{"compound": "ordered In₀.₂Al₀.₈P", "space_group": "I-4, No. 82", "method": "r2SCAN", "formation energy [eV per atom]": -0.7}
{"compound": "BaSiN₂", "space_group": "I-42d, No. 122", "method": "r2SCAN+rVV10", "formation energy [eV per atom]": -1.3}
{"compound": "ordered In₀.₄Al₀.₆N", "space_group": "I-4m2, No. 119", "method": "TM", "formation energy [eV per atom]": -0.8}
{"compound": "Cs₂WO₂S₂", "space_group": "C2/c, No. 15", "method": "PBEsol", "formation energy [eV per atom]": -1.7}
{"compound": "ScTe", "space_group": "P4/nmm, No. 129", "method": "PET-OMAD-S (machine-learned potential)", "formation energy [eV per atom]": -1.2}
{"compound": "Cu3Au-type Ni₃Sn", "method": "HSE06", "remark": "doubtful: it includes the strain energy of another functional's geometry", "formation energy [eV per atom]": -0.2, "expt.": "Ni3Sn (P63/mmc): formation enthalpy -93.8 kJ/mol, or -0.243 eV per atom"}
{"compound": "Hf₂TaMo₃", "space_group": "Cmm2, No. 35", "method": "LDA", "remark": "doubtful: it includes the strain energy of another functional's geometry", "formation energy [eV per atom]": 0.1}
{"compound": "InGaAlP₃", "space_group": "Cm, No. 8", "method": "AM05", "formation energy [eV per atom]": -0.4}
{"compound": "Ge6S5Se", "space_group": "P-3m1", "method": "r2SCAN+SOC", "formation energy [eV per atom]": -0.1}
{"compound": "Sc₃Ru₂Au", "space_group": "Cmmm, No. 65", "method": "HSE06", "remark": "doubtful: it includes the strain energy of another functional's geometry", "formation energy [eV per atom]": -0.8}
{"compound": "SrMg₂PtIn", "space_group": "I4mm, No. 107", "method": "r2SCAN", "formation energy [eV per atom]": -0.6}
{"compound": "Ti₃Ru₂Ir", "space_group": "P4/mmm, No. 123", "method": "PET-OMAD-S (machine-learned potential)", "formation energy [eV per atom]": -0.8}
{"compound": "CaCu₄Sn", "space_group": "F-43m, No. 216", "method": "HSE06", "formation energy [eV per atom]": -0.2}
{"compound": "SrCa₂Mg₆N₆", "space_group": "P-31m, No. 162", "method": "WC", "formation energy [eV per atom]": -1.0}
{"compound": "FeCo3Pd2", "space_group": "P2/m", "method": "r2SCAN", "formation energy [eV per atom]": 0.0}
{"compound": "Bi₂Sb₂S₃Te₃", "space_group": "R-3m, No. 166", "method": "rVV10", "formation energy [eV per atom]": -0.3}
{"compound": "NiAl₇", "space_group": "Fm-3m, No. 225", "method": "HSE06", "remark": "doubtful: it includes the strain energy of another functional's geometry", "formation energy [eV per atom]": -0.1}
{"compound": "LuRh₃B₂", "space_group": "P6/mmm, No. 191", "method": "PET-MAD-S 1.6 (machine-learned potential)", "formation energy [eV per atom]": -0.8}
{"compound": "VZn₂", "space_group": "P6/mmm, No. 191", "method": "r2SCAN", "remark": "not the ground state; doubtful", "formation energy [eV per atom]": 0.1}
{"compound": "Cu₂Al₂SeSTe₂", "space_group": "C2, No. 5", "method": "HSE06", "formation energy [eV per atom]": -0.7}
{"compound": "ordered Mg₀.₆Zn₀.₄O", "space_group": "R-3m, No. 166", "method": "PBEsol", "formation energy [eV per atom]": -2.2}
{"compound": "Mg₄N₂BrI", "space_group": "R-3m, No. 166", "method": "LDA", "formation energy [eV per atom]": -1.0}
{"compound": "GaAlAsSb", "space_group": "P3m1, No. 156", "method": "LDA", "formation energy [eV per atom]": -0.2}
{"compound": "CaTiIr", "space_group": "P4/nmm, No. 129", "method": "LDA", "formation energy [eV per atom]": -0.5}